rhombohedral Ge9Si5 [R3m, rhombohedral] | LDA | mean electron mass 0.25 m_e
orthorhombic Al2BiSbO8 [Cmmm, orthorhombic] | r2SCAN | mean electron mass 0.25 m_e
HgMg5S3Se3 [P3m1] | BEEF-vdW | mean electron mass 0.24 m_e
cubic InPO4 [F-43m, cubic] | PBEsol | mean electron mass 0.50 m_e
tetragonal CdGa2S4 [P-42m, tetragonal] | PBEsol | mean electron mass 0.21 m_e; vs expt.: CdGa2S4 (I-4): electron mass = 0.21 m_e (single crystal, along c, 10 K, analysis of measured exciton spectra)
PtSeBr2 [P21/m] | rVV10 | mean electron mass 0.44 m_e
orthorhombic MgZn4SeTe4 [Imm2, orthorhombic] | r2SCAN | mean electron mass 0.14 m_e
AuGaSeS [C2] | r2SCAN | mean electron mass 0.63 m_e
orthorhombic MgCdPtO4 [Imma, orthorhombic] | r2SCAN | mean electron mass 0.46 m_e
Ba5SrB2P2O6 [P-6m2] | PBEsol | mean electron mass 0.88 m_e
tetragonal MgYNO [P4/mmm, tetragonal] | LDA | mean electron mass 0.23 m_e
cubic VIrGe [F-43m, cubic] | mTASK | mean electron mass 0.46 m_e
triclinic Li2Sn2BrCl5 [P1, triclinic] | r²SCAN+rVV10 (remark: doubtful) | mean electron mass 0.91 m_e
Rb3VSe4 [I-43m] | r²SCAN+SOC | mean electron mass 1.20 m_e
monoclinic BaLi2HfSe3S [Cm, monoclinic] | r2SCAN | mean electron mass 0.83 m_e
monoclinic Cs2ScInTe4 [C2, monoclinic] | mBEEF | mean electron mass 0.76 m_e
rhombohedral Cs3Ag3P2 [R-3m, rhombohedral] | LDA (remark: doubtful) | mean electron mass 0.45 m_e
monoclinic RbKPdBr2Cl2 [P2/m, monoclinic] | vdW-DF2 | mean electron mass 0.80 m_e
monoclinic Sc6S2Se2Te5 [C2/m, monoclinic] | r2SCAN (remark: doubtful) | mean electron mass 0.60 m_e
monoclinic In2Al3GaAs4P2 [Cm, monoclinic] | PBEsol | mean electron mass 0.07 m_e
rhombohedral Sc4InAl3N8 [R3m, rhombohedral] | r²SCAN+D3(BJ) | mean electron mass 0.43 m_e
NaFeO3 [R-3c] | HSE06 (remark: not the ground state) | mean electron mass 0.32 m_e
Ba2AuAs [R-3m] | PBEsol | mean electron mass 0.23 m_e
rhombohedral NaLi2O3 [R32, rhombohedral] | r2SCAN | mean electron mass 0.69 m_e
tetragonal MgSnZn2Te4 [I-4, tetragonal] | r2SCAN (remark: doubtful) | mean electron mass 0.57 m_e
monoclinic Cs2NaTaTe2Se2 [C2, monoclinic] | r2SCAN | mean electron mass 0.86 m_e
orthorhombic Sc2OS2 [Cmc21, orthorhombic] | r²SCAN+D3(BJ) | mean electron mass 0.82 m_e
cubic BaSr3Cl8 [Pm-3m, cubic] | PBEsol | mean electron mass 0.58 m_e
orthorhombic Cs2AsNO6 [Pmm2, orthorhombic] | r2SCAN | mean electron mass 0.90 m_e
monoclinic Mg4S2SeTe [Cm, monoclinic] | PBEsol (remark: doubtful) | mean electron mass 0.29 m_e
tetragonal PbCaF4 [P4/mmm, tetragonal] | PBEsol (remark: doubtful) | mean electron mass 0.84 m_e
BiMoN3 [Pmc21] | r²SCAN+SOC (remark: doubtful) | mean electron mass 0.85 m_e